Compound; Symmetry; System; Functional; Remark; V/N [Å³/atom]; lab value
CuInF₄; C2/m; -1.6% (001) biaxial strain; GGA-PBEsol; -; 14; -
Si2VMo2N5; R3m; -1.5% uniaxial strain along [0001]; PET-OMAD-S (machine-learned potential); -; 9; -
Zn₅S₄Te; I4̄m2; +1.5% (001) biaxial strain; PET-OMAD-S (machine-learned potential); -; 21; -
Ge₂ZrSiN₄; I4̄; -; GGA-PBEsol; -; 14; -
Li₃Sb (trilithium antimonide); Fm3̄m; -; revPBE+D3(BJ); -; 16; volume 17.64 Å³/atom (diffraction)
wurtzite beryllia; -; +1.2% (0001) biaxial strain; Tersoff (force field); -; 8; unstrained BeO (P63mc): volume 6.90 Å³/atom (diffraction)
Ge₂ZrTiO₆; R3m; -1.2% strain applied along the [0001] axis; SevenNet-0 (machine-learned potential); -; 14; -
In₂AlAs₃; P3m1; -; MACE-MPA-0 (machine-learned potential); -; 27; -
RuIrSi₄; P4/mmm; -; GGA-PBE; -; 15; -
rock-salt RbBr; Fm-3m; -1.5% biaxial strain in the (110) plane; DFT-LDA; -; 37; unstrained RbBr (Fm-3m): volume 40.65 Å³/atom (diffraction)
Nb₂O₅ (niobia); P2/m; -2% strain applied along the [010] axis; GGA-PBEsol; -; 14; unstrained Nb2O5 (C2/c): volume 11.91 Å³/atom (diffraction)
HfZr₃O₈; P2; -; SevenNet-0 (machine-learned potential); -; 13; -
CdZn₄S₃Se₂; R3m; -; PET-MAD-S 1.6 (machine-learned potential); -; 22; -
CaO (calcia); -; -; GGA-PBE; -; 14; volume 13.97 Å³/atom (293 K, diffraction)
TaSiC₂; P6₃mc; +1.5% (0001) biaxial strain; PET-MAD-S 1.6 (machine-learned potential); -; 12; -
SnSSe; C2/m; -2% uniaxial strain along [010]; PET-OMat-S+D3(BJ) (machine-learned potential); -; 24; -
Sn₂SSe; R3̄m; -; GGA-PBEsol; -; 25; -
cubic V₄GaS₈; -; -; CHGNet 0.3.0 (machine-learned potential); -; 18; volume 17.34 Å³/atom (diffraction)
zinc-blende ZnS; -; -0.8% strain applied along the [110] axis; GGA-PBE; -; 20; unstrained ZnS (F-43m): volume 19.09 Å³/atom (diffraction)
PdCrO2; C2/m; -3% uniaxial strain along [010]; PET-OMat-S (machine-learned potential); doubtful: it relaxed to a cell whose proportions differ from the given one's by over 8%; 12; -
BP (boron monophosphide); Fm3̄m; -; GFN1-xTB (tight binding); -; 11; BP (F-43m): volume 11.77 Å³/atom (diffraction)
InN (indium(III) nitride); -; -; GGA-PBE; -; 16; volume 15.39 Å³/atom (diffraction)
Y3CrO6; Cmc21; -; PBE+U; -; 13; -
TiNbCo₄; F4̄3m; +1.5% (110) biaxial strain; GGA-PBEsol; -; 12; -